crystal, space group, system, functional, remark, result, experimental value
InAlPAs, "P3m1, trigonal", (0001)-plane biaxial strain: +0.5%, PBEsol, -, lowest optical phonon frequency at Γ (imaginary shown as negative) 58.47 cm-1, -
GeSSe, "P3m1, trigonal", -, rev-vdW-DF2, -, unit-cell edge length a 3.528 Å; cell length c 5.946 Å; ρ_calc 4.758 g/cm³; average nearest-neighbor distance 2.494 Å, GeSSe (β): density 3.6 g/cm³ (after shock compression)
half-Heusler YNiBi, F-43m, -, PBEsol, -, volume per atom 21.7 Å3/atom, -
Sr3NiBi3, Cmce, -, PBE, -, maximum site-projected spin moment 0.000 Bohr magnetons, -
InAlPSb, Pmm2, "+2.4% uniaxial strain along [001], other dimensions held", HSE06@PBE, -, computed minimum direct band gap 0.729 eV, -
Ba2ZrTiO6, "P4/mmm, tetragonal", +3% uniaxial deformation along [110], PBEsol, -, direction-averaged hole mass mh (harmonic mean) 1.281 m_0; ΔE vs. the undeformed cell 9.147 meV/atom; uniaxial stress σ (positive in tension) 7.335 GPa, -
Al2Cu, "I4/mmm, tetragonal", +1% uniaxial deformation along [100], EAM (force field), -, volume per atom 13.5 Å3/atom, unstrained Al2Cu (I4/mcm): volume 14.96 Å³/atom (diffraction)
Sc2AlN3, "P-3m1, trigonal", "ordered, space group P3m1, 33% unlike pairs", PBEsol, -, computed band gap 0.23 eV, -
CsCl-type TiRu, -, under 3 GPa, PBE, -, unit-cell edge length a 3.066 Å; ρ_calc 8.578 g/cm³; average nearest-neighbor distance 2.656 Å; smallest first-neighbour distance of ruthenium 2.656 Å; distance from ruthenium to the furthest atom in its first coordination sphere 2.656 Å; volume change -1.378 %, "TiRu (CsCl type, Pm-3m) at ambient pressure: a = 3.06 Å"
Al6N5Sb, "P3m1, trigonal", -, PBE, -, "near-Fermi-level density of states (DOS, window half-width ≈ 0.4 eV) 0.105 states/eV per atom", -
ordered Ge0.7Si0.3, "R3m, rhombohedral", (0001)-plane biaxial strain: -3%, Tersoff (force field), -, volume per atom 20.8 Å3/atom, -
zircon-type ScPO4, "I4_1/amd, tetragonal", +0.75% uniaxial deformation along [110], PBEsol, -, static dielectric constant ε0 11.4, -
ordered Mg0.2Cd0.8S, "I-4, tetragonal", -, LDA, -, direction-averaged hole mass mh (harmonic mean) 0.335 m_0, -
Al7P6As, Cm, -, PBE0, -, computed band gap 2.90 eV, -
FePtPdNi, "Cmmm, orthorhombic", -, EAM (force field), without LO-TO splitting, highest optical phonon frequency at Γ 266 cm-1, -
Co4GeSi3, Pmc21, -, PBEsol, -, ρ_calc 7.009 g/cm³; average nearest-neighbor distance 2.271 Å; unit-cell edge length a 2.927 Å; b-axis length 11.98 Å; cell length c 5.305 Å; average of the 10 shortest interatomic distances from the Co site 2.496 Å, -
ordered Ta0.5Nb0.5Sb, "Cm, monoclinic", -, PET-OMAD-S (machine-learned potential), -, formation energy -0.13 eV per atom, -
ordered Ge0.25Si0.75, "C2, monoclinic", (001)-plane biaxial strain: -1.5%, PBEsol, -, volume per atom 21.5 Å3/atom, -
WTiO4, "Cmmm, orthorhombic", (100)-plane biaxial strain: -4.5%, PBE, -, unit-cell edge length a 6.805 Å; b-axis length 6.614 Å; cell length c 2.746 Å; ρ_calc 7.947 g/cm³; average nearest-neighbor distance 1.927 Å; smallest first-neighbour distance of oxygen 1.888 Å, -
Mg2Ge3O8, "P6_3mc, hexagonal", -, PBE, -, formation energy -1.99 eV per atom, -
ZrMoCoSi2, I-4m2, +1% biaxial strain in the (001) plane, MACE-MPA-0 (machine-learned potential), -, ΔE vs. the undeformed cell 1.725 meV/atom; average of the two in-plane principal stresses (tension taken as positive) 1.785 GPa, -
LiInTe2, R3m, +2% biaxial strain in the (0001) plane, PBEsol, -, volume per atom 32.6 Å3/atom, -
zinc-blende GaSb, -, -, PET-OMat-S (machine-learned potential), -, volume per atom 30.0 Å3/atom, -
AlBNP, P3m1, on the lattice of GaBNP, PBE, -, computed minimum direct band gap 1.161 eV, -